Calculated properties

| Formula | Space group | Case | Method | Remark | Result | measured |
|---|---|---|---|---|---|---|
| tetragonal CuBS2 | I-42d, tetragonal | Ni_{B} defect, on 1 of 10 sublattice sites | HSE06 | - | calculated widest gap in the density of states around E_F 1.641 eV; calculated gap between the highest occupied and lowest unoccupied levels 0.204 eV; total magnetization of the cell 3 μB; highest spin magnetic moment among all atomic sites 1.440 μB | undoped CuBS2 (I-42d): band gap = 3.61 eV (powder, UV-Vis diffuse reflectance) |
| rhombohedral Ba3La3YO9 | R3, rhombohedral | - | mBEEF | - | m_h* (harmonic average over directions) 1.620 mₑ | - |
| trigonal Ba2Ag | P31m, trigonal | Zn_{Ag} defect (site 1 of 2), on 1 of 9 sublattice sites | HSE06 | - | ΔE_sub 0.21 eV | - |
| trigonal Y6PdBi2 | P31m, trigonal | neutral V_{Bi} defect, 27 atoms per supercell | HISS | - | near-Fermi-level density of states (DOS, window half-width ≈ 0.4 eV) 0.898 states/eV per atom | - |
| trigonal Cs2LaAgI6 | P-3m1, trigonal | (10-10) surface, 14.5 Å thick layer | HSE06 | - | IP 5.74 eV | - |
| triclinic Cu4Zn2Si2Te7Se | P1, triclinic | - | LDA | doubtful: it includes the strain energy of another functional's geometry | energy relative to the composition-weighted average of Cu2ZnSiTe4 and Cu2ZnSiSe4 in their P1 forms 6.128 meV/atom | - |
| monoclinic Cs4Sb2O5 | Cm, monoclinic | - | HSE06 | - | calculated band-gap energy 3.84 eV | - |
| orthorhombic Ti3NbNiCu3 | Pmm2, orthorhombic | - | PBEsol | - | near-Fermi-level density of states (DOS, window half-width ≈ 0.4 eV) 0.620 states/eV per atom; energy relative to the composition-weighted average of Ti4NiCu3 and Nb4NiCu3 in their Pmm2 forms -13.14 meV/atom | - |
| FrTe | Pbam | Sb substituting for Te, 1 in 16 | PBEsol | - | calculated gap between the highest occupied and lowest unoccupied levels 0.088 eV | - |
| orthorhombic SiCN2 | Pmn2_1, orthorhombic | - | PET-MAD-S 1.6 (machine-learned potential) | - | ΔE_f -0.10 eV/atom | - |
| BiAlO3 | - | (100) film, about 8 Å thick (on the ordered crystal's own axes), with Y for the outermost Bi | HSE06 | - | electron affinity 2.77 eV | - |
| monoclinic Ge8S3Te5 | Cm, monoclinic | neutral Li_{i} defect, 32 atoms per supercell | LDA | - | calculated widest gap in the density of states around E_F 0.322 eV; calculated gap between the highest occupied and lowest unoccupied levels 0.000 eV | - |
| rhombohedral InGeTe3 | R-3, rhombohedral | - | MACE-MPA-0+D3(BJ) (machine-learned potential) | - | K_0 29 GPa | - |
| monoclinic Ag5InSn | C2/c, monoclinic | neutral Sn_{In} defect, 28 atoms per supercell, pure elements as reference | HSE06 | doubtful: it includes the strain energy of another functional's geometry | formation enthalpy 0.31 eV | - |
| trigonal Al2Si2P3Br3 | P31m, trigonal | atomically thin sheet, 3-layer-thick film | mTASK | doubtful | electron affinity 3.62 eV | - |
| Ca4Ni | R-3m | Zn substituting for Ni, 1 in 7 | LDA | doubtful: it includes the strain energy of another functional's geometry | ΔE_sub -0.11 eV | - |
| BeZn2S3 | Imm2 | (010) surface, 21.9 Å film | LDA | - | electron affinity 3.53 eV | - |
| tetragonal BaSr3Ca2Tc2O12 | P-4, tetragonal | - | SevenNet-0 (machine-learned potential) | - | Γ-point frequency of the computational cell's topmost phonon branch 737.9 cm-1; energy relative to the composition-weighted average of Ba2CaTcO6 and Sr2CaTcO6 in their I4/m forms 6.438 meV/atom | - |
| rhombohedral GeSi11C2 | R3m, rhombohedral | N_{C} defect (site 1 of 2), on 1 of 6 sublattice sites | GFN1-xTB (tight binding) | - | near-Fermi-level density of states (DOS, window half-width ≈ 0.4 eV) 0.168 states/eV per atom | - |
| rhombohedral Mg2Pb5S4Se3 | R3m, rhombohedral | neutral S_{Se} defect (site 2 of 3), 42 atoms per supercell, pure elements as reference | HSE06 | - | formation enthalpy -0.04 eV | - |
| YSc2 | P-3m1 | - | r2SCAN | - | unit cell dimension a 3.405 Å; unit-cell edge length c 8.233 Å | - |
| tetragonal V4Fe5Ga | P4/mmm, tetragonal | (101) surface, 8.4 Å thick layer | PET-OMat-S (machine-learned potential) | - | E_surf 2.65 J/m² | - |
| tetragonal Hf4CoAg | P4/mmm, tetragonal | Cd_{Ag} defect, on 1 of 4 sublattice sites | optPBE-vdW | - | near-Fermi-level density of states (DOS, window half-width ≈ 0.4 eV) 0.694 states/eV per atom; DOS spin polarization near E_F -6.00 %; total magnetization of the cell 1.873 μB; highest spin magnetic moment among all atomic sites 0.617 μB | - |
| monoclinic Mn2SnS6 | C2/m, monoclinic | - | r2SCAN+rVV10 | - | mean layer spacing 5.720 Å | - |